In the lab, unstrained Cr2CdS4 (spinel, Fd-3m) shows an optical gap of 1.57 eV (optical measurements). spinel Cr₂CdS₄ [Fd3̄m] ((001) biaxial strain, ε = -1%) was studied in PBE, where its computed energy gap equals 0.47 eV. ZrMgO₃ [Amm2] was studied in GW (G0W0 from PBE), where its computed energy gap equals 3.33 eV. In the lab, GaCuO2 (phase not stated) shows an optical gap of 3.6 eV (direct absorption edge, at F and L points). 2H-GaCuO₂ was studied in WC, where its computed energy gap equals 0.91 eV. ordered Hf₀.₅Zr₀.₅O₂ [Cmmm] was studied in PBE0@PBE, where its computed energy gap equals 6.40 eV. Within HSE06@PBE, TaLi₂AsO₆ [R3] is found to have a computed energy gap of 4.38 eV. Within LDA, a 2D sheet of Ti₃HfSe₆S₂ is found to have a computed energy gap of 0.00 eV. In the lab, SiO2 (P3221) shows a band gap of 9.0 eV (quartz, approximate). Within GW (G0W0 from PBE), alpha-quartz SiO₂ [P3₂21] is found to have a computed energy gap of 9.02 eV. Within PBE0, SnC [P6₃mc] is found to have a computed energy gap of 2.20 eV. Within vdW-DF-cx, ordered Sn₀.₂₅Si₀.₇₅C [P3m1] is found to have a computed energy gap of 1.03 eV. Experimentally, InP0.4As0.6 (alloy, F-43m) has a band gap of 0.79 eV (film, 77 K, photoluminescence). Within PBEsol, ordered InP₀.₄As₀.₆ [Imm2] is found to have a computed energy gap of 0.00 eV. Within PBE0@PBE, ordered Hg₀.₅Mg₀.₅S [P3m1] (-1% axial strain in the [0001] direction) is found to have a computed energy gap of 2.37 eV. ZrTi7Si8 [Amm2] (-1.6% biaxial strain in the (100) plane) was studied in PBE, where its computed energy gap equals 0.00 eV. Within r2SCAN, K₂Te [Fm3̄m] is found to have a computed energy gap of 2.59 eV. ordered TlCl₀.₅Br₀.₅ [R3̄m] was studied in MS2, where its computed energy gap equals 2.27 eV. Within HSE06@PBE, AlGaIn₂N₄ [Cm] (+2% axial strain in the [100] direction) is found to have a computed energy gap of 1.66 eV. LuScSi2O7 [C2] (+3% biaxial strain in the (001) plane) was studied in PBEsol, where its computed energy gap equals 4.46 eV. Within PBEsol, ordered TiGa₀.₅Al₀.₅ [Cmmm] is found to have a computed energy gap of 0.00 eV. Sn2Ge6Se5Te3 [Pm] was studied in LDA, where its computed energy gap equals 0.53 eV. Within PBEsol, TaVO5 [P21/m] (+4.5% shear strain between [100] and [010]) is found to have a computed energy gap of 1.51 eV. In experiments on unstrained MgGeO3 (Pbca), the optical gap is 5.68 eV (polycrystal, 295 K, diffuse reflectance). MgGeO3 [R-3] (on the lattice of MgSiO3) was studied in GLLB-SC, where its computed energy gap equals 7.59 eV. VTi [Pmmn] was studied in PBEsol, where its computed energy gap equals 0.00 eV. Al₃Sb₂Bi [I4̄m2] was studied in HSE06@PBE, where its computed energy gap equals 1.22 eV. Sn₈CdMgSe₁₀ [P3m1] was studied in r2SCAN, where its computed energy gap equals 0.00 eV. Ga6PAs2Sb3 [Pm] (+1% uniaxial strain along [010], other dimensions held) was studied in PW91, where its computed energy gap equals 0.00 eV.